[LDA] TiNbO4 [Cmmm]: volume = 10.8 Å³/atom
[PBEsol] GeSi3O8 [C2]: density = 2.711 g/cm³, mean distance to the nearest neighbour = 1.644 Å, lattice constant a = 7.080 Å, lattice constant b = 7.071 Å, lattice constant c = 6.971 Å, β of the conventional cell = 90.28 °
[PBE] Ti2PtCu [P4/mmm]: density of states within about 0.2 eV of the Fermi level = 1.132 states/eV per atom, mean Fermi velocity = 2.824 10⁵ m/s
[LAK] TiO2 [Fd-3m]: volume = 24.8 Å³/atom; vs experimental value: TiO2 (P42/mnm): volume 10.41 Å³/atom (diffraction)
[r2SCAN] GeSiO4 [F-43m]: volume = 18.7 Å³/atom
[MACE-MPA-0 (machine-learned potential)] Ba2ZrSnO6 [Fm-3m]: energy of formation = -2.88 eV/atom
[PBE] TaMo [Cmmm]: longest distance from Mo to its first shell of neighbours = 2.837 Å
[PBEsol] InYAl2N4 [P-42m]: mean electron mass = 0.22 m_e
[r2SCAN+rVV10] LaGd3O6 [P3m1]: mean electron mass = 0.85 m_e
[PBEsol] Na5Sr2Bi3 [I4/mmm]: volume = 34.5 Å³/atom
[r2SCAN+rVV10] Hf2ZrCN2 [Imm2]: computed band gap = 0.00 eV
[LDA] Mo2SSe3 [P-6m2]: hole mass (harmonic mean over directions) = 1.031 m_e
[PBE+U] NaMnNO4 [Pnma]: volume = 10.6 Å³/atom
[PBE+D3] In2SeS [P63mc], at a pressure of 4 GPa: volume = 25.6 Å³/atom
[PBE] ZrAs2 [Pnma] (remark: doubtful: it includes the strain energy of another functional's geometry): energy of formation = -0.84 eV/atom
[MACE-MPA-0+D3(BJ) (machine-learned potential)] BaTiO2S [Pmm2], -2.4% equibiaxial strain in (010): energy relative to the unstrained cell = 12.17 meV/atom, mean in-plane stress, positive in tension = -4.925 GPa
[PBEsol] Pd2GeSi [P21/m], +3% shear strain between [001] and [100]: density of states within about 0.2 eV of the Fermi level = 0.288 states/eV per atom, energy relative to the unstrained cell = 4.012 meV/atom, shear stress = 2.849 GPa
[PBEsol] Fe3NiB2 [Fmm2], uniaxial strain ∥ [001]: -2%: net moment = 0.96 μB/atom
[PBEsol] Sc5In2GaN8 [Cm], uniaxial strain ∥ [100]: +0.75%: computed smallest direct gap = 0.998 eV
[PBEsol] Ta5TiC6 [C2/m]: density of states within about 0.4 eV of the Fermi level = 0.313 states/eV per atom
[Stillinger-Weber (force field)] Cd4HgS5 [P3m1], uniaxial strain ∥ [0001]: +0.8%: energy relative to the unstrained cell = 0.520 meV/atom, uniaxial stress, positive in tension = 0.837 GPa
[PBE] ZrTi3O8 [Cm], strained +4.5% in shear between [001] and [010] (remark: doubtful: the cells may differ in a second way, such as a distortion that only some of them made, so their differences needn't come from the stated change): energy relative to the unstrained cell = 3.587 meV/atom
[r2SCAN] MgMnSeTe [Pmm2]: hole mass (harmonic mean over directions) = 0.884 m_e, largest spin moment on one atom = 4.352 μB
[r2SCAN] TiWO5 [Amm2], -1.2% equibiaxial strain in (001): volume = 12.8 Å³/atom